DFT results

Compound & Space group & System & Functional & Result \\
\hline
TlBa2SbO6 & Fm-3m & - & r²SCAN & average volume per atom 14.9 Å³ per atom \\
MgFeCrO4 & P4122 & neutral O vacancy & r2SCANh & total magnetic moment difference (cell with one vacancy minus perfect cell) -2 μ_B \\
monoclinic BiSb7Te12 & C2/m, no. 12 & N substituting for Te & the study of a defect (r2SCAN+rVV10, against HSE06's band edges) & defect formation energy E_f (EF at midgap, most favorable chemical potentials) 2.61 eV \\
monoclinic ScGa3N4 & Cm, no. 8 & Ag interstitial & the study of a defect in DD-RSH-CAM (with r2SCAN's lattice and size correction) & distance of the deepest charge transition level from the closer band edge, calculated with DD-RSH-CAM 0.66 eV \\
rhombohedral Sc3RhO6 & R-3, no. 148 & vacancy on the Sc sublattice & the study of a defect (r2SCAN, against HSE06's band edges) & defect formation energy E_f (EF at midgap, most favorable chemical potentials) 1.68 eV; defect formation energy at mid-gap on the lowest-energy site under the most favorable growth conditions 1.68 eV \\
cubic ScNi2Al & Fm-3m, no. 225 & pair: Al Sc & PET-OMATPES scaled to r2SCAN, in a cluster expansion on structures that the potential relaxed and DFT didn't & disordering temperature T_dis (DFT-scaled MLIP-CE) 3050 K; complete disordering temperature (MLIP-based cluster expansion, scaled to DFT) 3240 K; fractional antisite occupancy at 1000 K from a cluster expansion fitted to a machine-learning interatomic potential and scaled to DFT 0.1 %; ordering energy from an MLIP-based cluster expansion, scaled to DFT 81 meV/atom \\
tetragonal Cd4TeS3 & I-42m, no. 121 & - & r2SCAN+rVV10 & crystallographic density Dx 5.15 g/cc; formation energy with respect to competing phases 23 meV/atom; cohesion energy 2.83 eV per atom \\
trigonal Sr2Y2Hf2O9 & P-3c1, no. 165 & site: Sr & an estimate of Ce³⁺'s light (PBEsol ΔSCF and a learned potential's force constants) & estimated Ce³⁺ Stokes shift 0.88 eV; estimated spectral width of each of the two luminescence bands of trivalent cerium at 300 K 383 meV \\
(031)-oriented orthorhombic Li2Ag5Cd surface & Pbam, no. 55 & - & r²SCAN & surface energy per unit area 0.86 J m⁻² \\
cubic MnSc2O4 & Fd-3m, no. 227 & - & r²SCAN & formation energy from the elements -3.29 eV per atom \\
orthorhombic Mn3Zn5 & Cmmm, no. 65 & - & r2SCAN+rVV10 & formation energy from the elements -0.09 eV per atom \\
orthorhombic Al5Sb3Te3 & Pmm2, no. 25 & - & DD-r2SCANH with spin-orbit coupling & difference between the lowest direct and fundamental band gaps (E_dir − Eg) in DD-r2SCANH 0.05 eV \\
trigonal LuSc15In32O72 & P3, no. 143 & - & r²SCAN & formation energy from the elements -2.48 eV per atom \\
monoclinic ScHf5N6 & C2/m, no. 12 & As in dilute solid solution & r²SCAN & ΔH_sol(As on N site) 1.73 eV; ΔH_sol(As on N site) at saturation 3.80 eV; misfit volume of substitutional arsenic on the nitrogen sublattice 15.6 Å3 \\
(114)-oriented orthorhombic Ca3Ga3Si2 surface & Cmcm, no. 63 & - & r²SCAN & surface energy per unit area 0.70 J m⁻² \\
(0001)-oriented rhombohedral BiSb2Te4 surface & R-3m, no. 166 & - & r2SCAN+D4 & work function 4.33 eV \\